DFT results

At the SevenNet-l3i5 (machine-learned potential) level, the lead tin titanium oxide Pb2SnTiO6 (P4/mmm) shows an atomic volume of 13.3 Å^3/atom.
Experimentally, TaN (phase not stated) has a formation enthalpy of -58.2 kcal/mol (298 K). According to SCAN, TaN (P63/mmc) (remark: doubtful: it includes the strain energy of another functional's geometry) has a ΔH_f of -1.03 eV atom⁻¹.
In the lab, unstrained Co9S8 (Fm-3m) shows a volume of 14.39 Å³/atom (diffraction). According to r2SCAN, pentlandite Co9S8 (biaxial ε_∥ = -2%, (001) plane) has an atomic volume of 13.2 Å^3/atom.
In the lab, SrRuO3 (Pnma) at ambient pressure shows an ordered moment of 1.4 μB (for Ru, neutron powder diffraction). According to PBEsol, cubic SrRuO3 (Pm-3m) (pressure: 3 GPa) (remark: not the ground state) has a density of states within about 0.2 eV of the Fermi energy of 0.590 states/eV per atom, a spin polarization P close to the Fermi level of 8.19 % and a highest spin magnetic moment among all atomic sites of 0.962 μB.
According to PBE+D3(BJ), SnGe5N8 (R-3m) (-2.4% (11-20) biaxial strain, out-of-plane dimension fixed) has an electron effective mass of 0.30 m_0.
As measured, ZnCr2S4 (H1_1 (spinel type), Fd-3m) has a = 9.94 Å (diffraction). As measured, ZnCr2S4 (kalininite, spinel, Fd-3m) has a density of 4.045 g/cm³ (natural mineral with minor Cu, V and Sb, calculated from X-ray cell). According to PBE, thiospinel ZnCr2S4 (spin-paired calculation) has an a-axis lattice constant of 9.778 Å, a mass density of 4.229 g/cc and a mean nearest-neighbour distance of 2.301 Å.
When Pt (Fm-3m) is measured, the C44 is 77 GPa (fcc), the Poisson's ratio is 0.38 (fcc, commercial purity), the longitudinal speed of sound is 3.96 km/s (298 K), the transverse speed of sound is 1730 m/s, or 1.73 km/s (293 K) and the Debye temperature is 229 K. According to PBE+rVV10L, Pt has an elastic tensor component C44 of 69.65 GPa, a Hill-averaged Poisson ratio of 0.395, a polycrystalline P-wave velocity of 4.031 km s⁻¹, an aggregate shear-wave velocity V_S of 1.676 km s⁻¹ and a Θ_D (elastic) of 226.6 K.
At the r2SCAN level, Ti8Mo4CN3 (P-3m1) (at 12 GPa) shows a volume change of -5.188 %.
According to HSE06, a 2D form of YInTe2Cl2 has a calculated min. direct gap of 2.724 eV.
According to HSE06@PBE, a 2D form of In2SeS has a calculated energy band gap of 2.21 eV.
According to PBE, Ti6NbN7 (R-3m) (at 6 GPa) has an a-axis lattice constant of 2.994 Å, a length of lattice vector c of 51.69 Å, a mass density of 5.934 g/cc, a mean nearest-neighbour distance of 2.114 Å, a smallest first-neighbour distance of nitrogen of 2.097 Å and a longest N–X distance (X = first-shell neighbor) of 2.195 Å.
At the SevenNet-0 (machine-learned potential) level, Mg3As2O8 (P21/c) shows an atomic volume of 13.9 Å^3/atom.
At the PBEsol level, Ga7Te10 (R32) (+2.4% uniaxial strain along [1-100]) shows an E_strain of 1.514 meV atom⁻¹ and a tension-positive uniaxial stress of 0.737 GPa.
At the r2SCAN level, SnSi5C6 (P3m1) (remark: doubtful: it includes the strain energy of another functional's geometry) shows a ΔH_f of -0.07 eV atom⁻¹.
According to PET-OMat-S (machine-learned potential), SnSi2CGe2 (Imm2) (biaxial ε_∥ = +2.4%, (001) plane) has an atomic volume of 20.2 Å^3/atom.
At the PBEsol level, Pb2CdSn3Te6 (P4/mmm) shows an a-axis lattice constant of 4.450 Å, a length of lattice vector c of 18.81 Å, a mass density of 7.351 g/cc, a mean nearest-neighbour distance of 3.084 Å, a smallest first-neighbour distance of tin of 3.062 Å and a longest Sn–X distance (X = first-shell neighbor) of 3.182 Å.
According to PBEsol, the Fe-Co-Ni compound Fe2CoNi2 (I4mm) has an atomic volume of 10.7 Å^3/atom.
At the rev-vdW-DF2 level, the tungsten tin selenide WSnSe4 (P3m1) shows an atomic volume of 23.6 Å^3/atom.
According to SevenNet-l3i5 (machine-learned potential), YCd4SbO4 (P4/mmm) has a K_0 of 70 GPa.
At the HSE06 level, the magnesium cadmium oxide Mg3CdO4 (Pm-3m) (biaxial ε_∥ = -1.5%, (111) plane) shows a calculated energy band gap of 2.67 eV.
At the HSE06 level, Sc2BiFeO6 (Cm) (+2% biaxial strain in the (001) plane) shows a net magnetic moment μ of 0.50 μB per atom.
At the BLYP+D3 level, the magnesium zinc oxide MgZn3O4 (Pmm2) (biaxial ε_∥ = +0.75%, (001) plane) (remark: doubtful) shows an orientationally averaged effective hole mass (harmonic average) of 0.640 m_0.
According to PBE0, Hf3GeO8 (P-43m) has a calculated energy band gap of 6.87 eV.
According to MACE-MPA-0 (machine-learned potential), Cd3SeTe2 (I-4m2) (biaxial ε_∥ = +0.8%, (001) plane) has an atomic volume of 34.7 Å^3/atom.
At the vdW-DF-cx level, 2H-WSe2 (ε_[1-100] = +0.8%, uniaxial) shows an E_strain of 0.718 meV atom⁻¹ and a tension-positive uniaxial stress of 1.402 GPa.
According to PBE+D3(BJ), the molybdenum rhenium sulfide Mo3ReS8 (Pmm2) (ε_[100] = -1%, uniaxial) has a density of states within about 0.4 eV of the Fermi energy of 0.233 states/eV per atom, an E_strain of 1.098 meV atom⁻¹ and a tension-positive uniaxial stress of -1.915 GPa.
According to PBE, ZrTiGe4O12 (C2) (+1.2% shear, axes [001] and [010]) has an E_strain of 0.280 meV atom⁻¹ and a shearing stress (τ) of 0.523 GPa.
At the HSE06@PBE level, Al2TaNbO8 (Cm) shows a calculated energy band gap of 5.67 eV.
According to rev-vdW-DF2, the chromium aluminum carbide CrAlC (R-3m) has an atomic volume of 10.4 Å^3/atom.
Measurements on FePd (L1_0, P4/mmm) find a = 2.73, c = 3.73 Å (small primitive tetragonal cell). According to PBEsol, L10 FePd (P4/mmm) (spin-paired calculation) has an a-axis lattice constant of 2.609 Å, a length of lattice vector c of 3.641 Å, a mass density of 10.87 g/cc and a mean nearest-neighbour distance of 2.592 Å.
At the HSE06 level, the aluminum gallium nitride AlGaN2 (P3m1) (pressure: 3 GPa) shows a calculated energy band gap of 4.02 eV.
At the PBE level, Sn2GeSi (P-4m2) (pressure: 3 GPa) shows a calculated energy band gap of 0.17 eV.